We ran r²SCAN+rVV10 on the yttrium copper nickel sulfide YCuNiS$_4$ (Cm) and found that its maximum magnetic moment on an individual atom is 1.24 Bohr magnetons, its volume magnetization μ$_{0M}$ is 0.00 T, its magnitude of the spin polarisation of the Fermi-level density of states is 0.00 % and its min(E$_{non}$-FM) − E$_{FM}$ is -26 meV per magnetic atom.
When triclinic Ag2ScRuO5 (No. 2) is calculated with r2SCAN, the maximum magnetic moment on an individual atom is 1.47 Bohr magnetons, the volume magnetization μ$_{0M}$ is 0.00 T and the min(E$_{non}$-FM) − E$_{FM}$ is -29 meV per magnetic atom.
When the potassium iron cobalt arsenide K$_3$Fe$_2$Co$_4$As$_6$ (C2/m) is calculated with r2SCAN, the maximum magnetic moment on an individual atom is 2.66 Bohr magnetons, the volume magnetization μ$_{0M}$ is 0.00 T and the magnitude of the spin polarisation of the Fermi-level density of states is 0.00 %.
When the chromium nickel silicide CrNiSi$_2$ (Pbam) is calculated with r2SCAN, the maximum magnetic moment on an individual atom is 2.74 Bohr magnetons, the volume magnetization μ$_{0M}$ is 0.00 T, the magnitude of the spin polarisation of the Fermi-level density of states is 0.00 % and the min(E$_{non}$-FM) − E$_{FM}$ is -31 meV per magnetic atom.
We ran r2SCAN on intermetallic Mn$_2$NiSn (F-43m) and found that its maximum magnetic moment on an individual atom is 3.85 Bohr magnetons, its volume magnetization μ$_{0M}$ is 0.06 T, its magnitude of the spin polarisation of the Fermi-level density of states is 4 % and its min(E$_{non}$-FM) − E$_{FM}$ is -234 meV per magnetic atom. When Mn2NiSn (alloy, Fm-3m) is measured, the saturation moment per atom is 0.7 μB (3 K, SQUID M(H) extrapolated from 7 T to zero field).
We ran r²SCAN+rVV10 on olivine-type GeMn$_2$Se$_4$ and found that its maximum magnetic moment on an individual atom is 4.38 Bohr magnetons, its volume magnetization μ$_{0M}$ is 0.00 T and its min(E$_{non}$-FM) − E$_{FM}$ is -64.3 meV per magnetic atom.
We ran r²SCAN+rVV10 on GeNi$_3$S$_5$ (P-1) and found that its maximum magnetic moment on an individual atom is 1.37 Bohr magnetons, its volume magnetization μ$_{0M}$ is 0.00 T and its magnitude of the spin polarisation of the Fermi-level density of states is 0.00 %.
When VO2(M1) (P21/c) is calculated with r²SCAN+U, the maximum magnetic moment on an individual atom is 0.82 Bohr magnetons, the volume magnetization μ$_{0M}$ is 0.39 T and the min(E$_{non}$-FM) − E$_{FM}$ is 17 meV per magnetic atom.
When CrFeN$_4$ScY (C2/m) is calculated with r2SCAN, the maximum magnetic moment on an individual atom is 3.06 Bohr magnetons, the volume magnetization μ$_{0M}$ is 0.00 T, the magnitude of the spin polarisation of the Fermi-level density of states is 0.00 % and the min(E$_{non}$-FM) − E$_{FM}$ is -134.9 meV per magnetic atom.
When La2ScAs (I4/mmm) is calculated with r2SCAN, the maximum magnetic moment on an individual atom is 0.49 Bohr magnetons, the volume magnetization μ$_{0M}$ is 0.15 T, the magnitude of the spin polarisation of the Fermi-level density of states is 23 % and the min(E$_{non}$-FM) − E$_{FM}$ is 27.3 meV per magnetic atom.
We ran r2SCAN on intermetallic TaPtCu (Pnma) (remark: the magnetic order is undecided) and found that its maximum magnetic moment on an individual atom is 0.40 Bohr magnetons, its volume magnetization μ$_{0M}$ is 0.20 T, its magnitude of the spin polarisation of the Fermi-level density of states is 24 % and its min(E$_{non}$-FM) − E$_{FM}$ is 3.4 meV per magnetic atom.
We ran r2SCAN on the scandium manganese silicide ScMnSi (Pnma) and found that its maximum magnetic moment on an individual atom is 3.37 Bohr magnetons and its magnitude of the spin polarisation of the Fermi-level density of states is 0.00 %.
We ran r2SCAN on Na3LiFe4O12 (R-3) and found that its maximum magnetic moment on an individual atom is 2.31 Bohr magnetons, its volume magnetization μ$_{0M}$ is 0.00 T and its min(E$_{non}$-FM) − E$_{FM}$ is -92 meV per magnetic atom.
We ran r2SCAN on intermetallic MnIn (P4/mmm) and found that its maximum magnetic moment on an individual atom is 3.84 Bohr magnetons, its volume magnetization μ$_{0M}$ is 0.00 T, its magnitude of the spin polarisation of the Fermi-level density of states is 0.00 % and its min(E$_{non}$-FM) − E$_{FM}$ is -76.6 meV per magnetic atom.
We ran r²SCAN+rVV10 on the zinc nickel sulfide ZnNi$_3$S$_4$ (Cmc2$_1$) and found that its maximum magnetic moment on an individual atom is 1.28 Bohr magnetons and its volume magnetization μ$_{0M}$ is 0.00 T.
We ran r2SCAN on the cobalt zirconium tantalum nitride Co$_2$Zr$_2$TaN$_5$ (P-3m1) (remark: the magnetic order is undecided) and found that its maximum magnetic moment on an individual atom is 1.83 Bohr magnetons, its volume magnetization μ$_{0M}$ is 0.36 T, its magnitude of the spin polarisation of the Fermi-level density of states is 90 % and its min(E$_{non}$-FM) − E$_{FM}$ is 0.0 meV per magnetic atom.